According to r2SCAN meta-GGA, trigonal Cd5HgSe4Te2 (space group No. 156) has an atomic volume of 31.0 A^3/atom. According to DFT (PBEsol), MgS (space group R3m) has an atomic volume of 22.5 A^3/atom. As measured, MgS (Fm-3m) has a volume of 17.61 Å³/atom (diffraction). At the PET-OMat-S (machine-learned potential) level, tetragonal Sc5Ni3 (space group No. 123) shows an atomic volume of 18.4 A^3/atom. According to DFT (PBEsol), tetragonal LaCuP2 (space group No. 119) has an atomic volume of 18.6 A^3/atom.